DFT results

Formula	Space group	Case	Functional	Remark	Result	experiment
HfNb2Pd15Si3	Cmmm	+1.6% uniaxial strain along [010]	HSE	-	calculated band gap 0.00 eV	-
hexagonal aluminum oxide Al₂O₃	P6₃/mmc	-	HSE	-	calculated band gap 6.25 eV	Al2O3 (phase not stated): band gap 8.8 eV (approximate)
hexagonal platinum silicide Pt₂Si₃	P6₃/mmc	uniaxial strain ∥ [112̄0]: +1%, transverse dimensions constant	GGA-PBEsol	-	reflectance at 589 nm 49.13 %; refractive index at 589 nm 2.997; extinction coefficient at 589 nm 2.755; refractive index at 193 nm 2.091; extinction coefficient at 193 nm 2.079	-
MnWB	P4/mbm	-	GGA-PBEsol	-	bulk modulus 305 GPa	-
tetragonal neptunium cobalt germanide NpCo₂Ge₂	I4/mmm	-	GGA-PBEsol	-	spin polarisation near the Fermi level 71.19 %	-
TiNbSi4	F222	-2.4% uniaxial strain along [010]	r²SCAN	-	longest distance from Nb to its first shell of neighbours 2.753 Å; mean transverse strain 0.207 %	-
triclinic intermetallic La₄Pd₃Rh	P1̄	(001) in-plane biaxial strain of +1%	GGA-PBEsol	-	volume 24.2 Å³ per atom	-
Nb2S2SeTe	Pm	-	r2SCAN+rVV10	-	volume 22.5 Å³ per atom	-
La2S2HF	Pmma	-	GGA-PBEsol	-	energy relative to the P-6m2 order 6.266 meV/atom	-
tetragonal Sr₃AsClBr₂	P4/mmm	biaxially strained by +1% in the (001) plane, cell otherwise fixed	GGA-PBEsol	-	hole mass (harmonic mean over directions) 0.355 m_e; energy relative to the unstrained cell 1.863 meV/atom; mean in-plane stress, positive in tension 0.852 GPa	-
monoclinic Sr₆AsP₂At₃	C2/m	ordering with C2/m symmetry, 33% of pairs unlike	GGA-PBEsol	-	energy of formation -1.42 eV per atom	-
orthorhombic MgGeO₃	Pnma	same cell size and shape as MgSiO₃	rigid-ion Morse (force field)	-	shear modulus (Hill average) 155.9 GPa; Young's modulus (Hill average) 401.3 GPa; Poisson's ratio (Hill average) 0.287; longitudinal speed of sound in a polycrystal 9.710 km/s; transverse speed of sound in a polycrystal 5.303 km/s; elastic Debye temperature 856.6 K	unstrained MgGeO3 (ilmenite structure, R-3): longitudinal speed of sound 7.97 km/s (polycrystal), transverse speed of sound 4.21 km/s (polycrystal)
Zr₂TlN MAX phase	-	-	GGA-PBEsol	-	energy of formation -1.16 eV per atom	-
rhombohedral LiCoC₂O₆	R3̄	-	GGA-PBEsol	-	energy of formation -1.49 eV per atom	-
YLuC3N6	Cm	-	DD-PBE0	-	reflectance at 589 nm 12.35 %; refractive index at 589 nm 2.083; extinction coefficient at 589 nm 0.000; refractive index at 193 nm 2.887; extinction coefficient at 193 nm 0.961	-
tetragonal Fe₂CrCSn	P4/mmm	(001) in-plane biaxial strain of -1%	rVV10	-	density of states within about 0.2 eV of the Fermi level 0.847 states/eV per atom; spin polarisation near the Fermi level -5.37 %; largest spin moment on one atom 1.182 μB	-
trigonal platinum hafnium molybdenum sulfide PtHfMoS₆	P3m1	-	rev-vdW-DF2	-	energy of formation -0.93 eV per atom	-
monoclinic intermetallic MnPt₁₀	C2/m	-	WC	-	net moment 0.39 μB per atom	-
Ir2Ni	P-3m1	+1.5% biaxial strain in the (11-20) plane	HSE12s	-	density of states within about 0.2 eV of the Fermi level 0.696 states/eV per atom; mean Fermi velocity 6.355 10⁵ m/s; energy relative to the unstrained cell 12.64 meV/atom; mean in-plane stress, positive in tension 10.12 GPa	-
trigonal W₂Mo₂SeTe₇	P3m1	-	GLLB-SC	-	mean electron mass 0.71 electron masses	-
orthorhombic Sn₂Pb₂GeSTe₄	Imm2	-	r²SCAN	doubtful	mean electron mass 0.17 electron masses	-
tetragonal yttrium bismuth oxide YBiO₄	I4₁/amd	(001) in-plane biaxial strain of -1.6%	r²SCAN	-	volume 15.3 Å³ per atom	-
Zr3CrIn2C2	P3m1	-	PBEsol+DMFT	-	largest lasting moment of a d shell in the paramagnet 1.423 μB; largest instantaneous moment of a d shell 2.419 μB; mass enhancement of the quasiparticles 2.085	-
monoclinic GeF₄	C2/c	-	r2SCAN+D3(BJ)	-	density 3.541 g/cm³; mean distance to the nearest neighbour 1.691 Å; β of the conventional cell 116.9 °; mean distance from the Ge site to its 4 nearest neighbours 1.691 Å	GeF4 (I-43m): density 3.148 g/cm³ (solid)
trigonal intermetallic Ru₂Pt₇	P3̄1m	-	LDA (VWN)	-	density of states within about 0.2 eV of the Fermi level 1.456 states/eV per atom	-
tetragonal niobium cobalt gallium phosphide Nb₂Co₂GaP	I4̄2d	-	HSE	-	energy of formation -0.50 eV per atom	-
triclinic C₂₀H₁₆Cl₄Cu₄As₄	P1̄	-	r2SCAN+rVV10	doubtful: it includes the strain energy of another functional's geometry	energy of formation -0.01 eV per atom	-
tetragonal intermetallic Nb₂TaAl	P4/mmm	-	PBEsol+DMFT	-	largest lasting moment of a d shell in the paramagnet 0.088 μB; largest instantaneous moment of a d shell 1.749 μB; mass enhancement of the quasiparticles 1.081	-
tetragonal intermetallic VCrPt₆	P4/mmm	(001) in-plane biaxial strain of -1.5%	BEEF-vdW	-	net moment 0.50 μB per atom	-
sillimanite (Al₂SiO₅)	Pnma	-	MACE-MPA-0 (machine-learned potential)	-	volume 10.7 Å³ per atom	volume 10.38 Å³/atom (298 K, diffraction)
CuPt4Ag3	P3m1	-	MACE-MPA-0 (machine-learned potential)	-	bulk modulus 150 GPa	-
triclinic Ag₄TeSeS₆	P1	-	HSE	-	onset of strong absorption (10 per μm) 2.663 eV; reflectance at 589 nm 25.50 %; refractive index at 589 nm 3.040; extinction coefficient at 589 nm 0.001; refractive index at 193 nm 2.211; extinction coefficient at 193 nm 1.444	-